First-principles data

| compound | space group | system | functional | remark | result | measured |
|---|---|---|---|---|---|---|
| spinel CdCr2Se4 | No. 227 | - | DFT-PBE | - | net magnetic moment μ 0.86 μB/atom | saturation moment per atom = 0.771 μB (spinel, 4 K) |
| Au2AgSn | No. 187 | - | DFT-PBE | - | formation energy per atom 0.04 eV per atom | - |
| Nb4Fe5Co3 | No. 194 | - | DFT-PBE | - | net magnetic moment μ 0.56 μB/atom | - |
| AlW3 | No. 225 | - | DFT-r2SCAN | - | N(EF) 0.797 states/eV per atom; mean Fermi speed 4.616 10⁵ m/s | - |
| Co3Ag3Sn2 | Pmm2 | - | MACE-MPA-0 (machine-learned potential) | - | shear modulus (VRH average) 30.94 GPa; modulus of elasticity (Hill average) 83.01 GPa; Poisson's ratio (Voigt–Reuss–Hill average) 0.342; isotropic aggregate VP 3.693 km/s; transverse sound velocity vt of the polycrystalline aggregate 1.812 km/s; Debye temperature from elastic constants 239.2 K | - |
| MoWSSe3 | No. 156 | [0001] axis strained uniaxially by -3% | B3LYP | - | calculated energy band gap 1.48 eV | - |
| WCrGa8 | C2/m | - | DFT-PBEsol | - | DOS within ~0.2 eV of EF 0.375 states/eV per atom; near-EF spin polarization -11.35 %; largest on-site spin moment 1.979 Bohr magnetons | - |
| La3FeAl2O9 | No. 65 | ε_biax = +1.5% in the (001) plane | DFT (LDA) | - | net magnetic moment μ 0.27 μB/atom | - |
| GaAlNAs | No. 156 | - | WC | - | volume per atom 16.1 Å3/atom | - |
| SiC | No. 194 | - | DFT-PBE | doubtful: it includes the strain energy of another functional's geometry | total-energy difference E − E_P63mc 781.5 meV per atom | - |
| InGaS2 | No. 160 | - | PBE+D3(BJ) | - | volume per atom 23.7 Å3/atom | - |
| CsRbCu2Hf2N4 | No. 121 | ε_biax = +1% in the (001) plane | DFT-PBE | - | εzz (z normal to the (001) plane) -0.422 % | - |
| h-BN | P63/mmc | started as P63/mmc | PET-OMat-S (machine-learned potential) | doubtful: it includes the strain energy of another functional's geometry | total-energy difference E − E_P-6m2 9.46 meV per atom | - |
| Cu2AlGaO4 | P-3m1 | - | DFT-HSE06 | - | calculated energy band gap 2.89 eV | CuAl0.5Ga0.5O2 (alloy, R-3m): band gap = 2.84 eV (optical absorption) |
| Ge11Sn3 | No. 8 | - | DFT-PBE | doubtful: it includes the strain energy of another functional's geometry | formation energy per atom 0.04 eV per atom | - |
| WVS4 | No. 187 | - | DFT-HSE06 | - | largest on-site spin moment 1.138 Bohr magnetons | - |
| TaNb2N3 | R32 | -2% biaxial strain in the (0001) plane | DFT-r2SCAN | - | calculated energy band gap 0.00 eV | - |
| Mg7ZnO8 | No. 10 | - | DFT-r2SCAN | - | shortest Zn–X distance (X in the first shell) 2.128 Å; longest Zn–X distance (X = first-shell neighbor) 2.132 Å | - |
| TaVO5 | No. 10 | 15 GPa | DFT-PBEsol | - | volume per atom 10.7 Å3/atom | TaVO5 (Pnma) at ambient pressure: volume = 16.19 Å³/atom (diffraction) |
| Mg3ZnO4 | No. 221 | - | CHGNet 0.3.0 (machine-learned potential) | - | isotropic aggregate VP 7.285 km/s; transverse sound velocity vt of the polycrystalline aggregate 4.064 km/s; Debye temperature from elastic constants 630.0 K | - |
| GaP | No. 166 | ε_biax = -2.4% in the (10-10) plane | mBJ | - | calculated energy band gap 1.49 eV | GaP (phase not stated): band gap = 2.26 eV (indirect, p-type) |
| MgSn2CdS4 | No. 65 | 8 GPa | PET-OMAD-S (machine-learned potential) | - | volume per atom 19.2 Å3/atom | - |
| zinc-blende ScN | - | - | DFT-PBEsol | - | theoretical density 3.454 g/cc; mean nearest-neighbour (NN) spacing 2.096 Å; cell parameter a 4.840 Å; mean distance d_avg of the 4 nearest atoms from the Sc site 2.096 Å | ScN (B1, Fm-3m): density = 4.21 g/cm³ |
| K2SbNbO6 | No. 123 | - | DFT-PBEsol | - | calculated energy band gap 0.57 eV | - |
| La2PbSnO6 | No. 148 | - | DFT-PBEsol | - | mh* (harmonic average over directions) 1.978 m_0 | - |
| ScInAlGaN4 | No. 74 | ε_biax = -1.6% in the (010) plane | DFT-PBEsol | - | mh* (harmonic average over directions) 0.652 m_0; strain energy per atom 8.306 meV per atom; mean biaxial stress (tension positive) -7.971 GPa | - |
| HfSiC2 | No. 186 | - | DFT-PBEsol | - | mh* (harmonic average over directions) 1.241 m_0 | - |
| SnO | - | 2D sheet, -1% uniaxial strain along the shortest lattice vector | DFT-r2SCAN | - | valence band maximum below the vacuum level 5.77 eV | - |
| In3Sb3SeTe8 | No. 8 | - | PET-OMat-S+D3(BJ) (machine-learned potential) | - | B0 37 GPa | - |
| HgZn5Se6 | No. 6 | ε_biax = -1% in the (001) plane | DFT-r2SCAN | - | longest Hg–X distance (X = first-shell neighbor) 2.630 Å; εzz (z normal to the (001) plane) 0.701 % | - |
| Pb3S2Se | No. 139 | ε_biax = +1.6% in the (001) plane | DFT-PBEsol | - | effective mass of electrons 0.15 m_0 | - |
| InGa2P3 | No. 146 | - | PBE+D3(BJ) | - | effective mass of electrons 0.12 m_0 | - |